Simulation summary

Within DFT (PBE), orthorhombic In₂PbO₄ [Ama2, #40] (remark: doubtful) is found to have a mean electron mass of 0.95 electron masses.
Within PBE+D3(BJ), InVP2I2 [Pm] (remark: doubtful: the gap is so narrow that the bands may be crossed or inverted) is found to have a calculated smallest direct gap of 0.572 eV.
A two-dimensional crystal of MoTe₂ was studied in hybrid DFT (HSE06), where its calculated smallest direct gap equals 1.706 eV.
orthorhombic Bi₂MnCr [Pnnm, #58] was studied in SevenNet-l3i5 (machine-learned potential), where its lowest optical phonon at the zone centre (negative if imaginary) equals 40.09 cm⁻¹.
Within DFT (PBEsol), Sn2CSe6 [C222] (at 3 GPa) is found to have a longest distance from Se to its first shell of neighbours of 2.537 Å and a change in volume of -9.190 %.
hexagonal Sn₅AlCr₆Zr [P6̄m2, #187] was studied in DFT (PBE), where its energy of formation equals 0.0 eV per atom.
Within PW91, orthorhombic CsGeI₂Br [Pmmm, #47] (external pressure of 1 GPa) is found to have a volume of 38 Å³ per atom.
Within PBE+U, monoclinic Ti₂ZrPb₃O₉ [Pm, #6] ((010) biaxial strain, ε = +1.6%) is found to have a calculated band gap of 2.5 eV.
cubic CuCo [Pm3̄m, #221] was studied in DFT (PBE), where its net moment equals 0.7 μB per atom.
rhombohedral GaAu₃Ag₃Sb [R3m, #160] was studied in PET-OMat-S (machine-learned potential), where its volume equals 19 Å³ per atom.
Hf2TiNb2N5 [Immm] (+2.25% biaxial strain in the (010) plane) was studied in DFT (PBEsol), where its volume equals 11 Å³ per atom.
Mg2SSe [P-4m2] (+1.6% uniaxial strain along [001]) was studied in DFT (PBEsol), where its lowest optical phonon at the zone centre (negative if imaginary) equals 95.24 cm⁻¹, its mean electronic relative permittivity equals 4.437, its long-wavelength refractive index (mean over directions) equals 2.107 and its birefringence (extraordinary less ordinary index) equals 0.005.
trigonal In₃NAsSb [P3m1, #156] was studied in DFT (PBEsol), where its volume equals 25 Å³ per atom.
Within HSE06@PBE, trigonal SnSi₅C₆ [P3m1, #156] ((0001) biaxial strain, ε = -2.4%) is found to have a calculated smallest direct gap of 3.075 eV.
orthorhombic MnNaSb₄ [Pnma, #62] was studied in DFT (PBE), where its volume equals 28 Å³ per atom.
Within SevenNet-l3i5 (machine-learned potential), CdHgO2 [P3m1] is found to have a volume of 18 Å³ per atom. In the lab, CdHgO2 (C2/m) shows a volume of 15.04 Å³/atom (diffraction).
Within MACE-MPA-0+D3(BJ) (machine-learned potential), monoclinic HfGeSi₂O₈ [P2/m, #10] (remark: without LO-TO splitting) is found to have a top optical phonon of 881 cm⁻¹.
trigonal WSSe [P3̄m1, #164] (P3̄m1-ordered, unlike-pair fraction 14%) was studied in PBE+D3(BJ), where its energy of formation equals -0.7 eV per atom.
Within PBEsol+D3, Ga4SeS3 [P3m1] (+0.5% biaxial strain in the (0001) plane) is found to have a hole mass (harmonic mean over directions) of 0.307 m_e, an energy relative to the unstrained cell of 0.315 meV/atom and a mean in-plane stress, positive in tension of 0.650 GPa.
Within DFT (PBEsol), PdZn3 [P-6m2] is found to have a volume of 14 Å³ per atom.
Within DFT (r2SCAN), monoclinic V₃CsO₈ [P2₁/m, #11] is found to have a largest spin moment on one atom of 0.000 μB.
Gd2O2Se [P-3m1] (+1.5% uniaxial strain along [0001]) was studied in hybrid DFT (HSE06), where its largest spin moment on one atom equals 6.872 μB.
fluorite CeO₂ (external pressure of 16 GPa) was studied in optB88-vdW, where its volume equals 13 Å³ per atom. Experiment gives CeO2 (Fm-3m) at ambient pressure a volume of 13.18 Å³/atom (298 K, diffraction).
rhombohedral AlInCdO₄ [R3m, #160] was studied in DFT (PBEsol), where its energy of formation equals -1.9 eV per atom.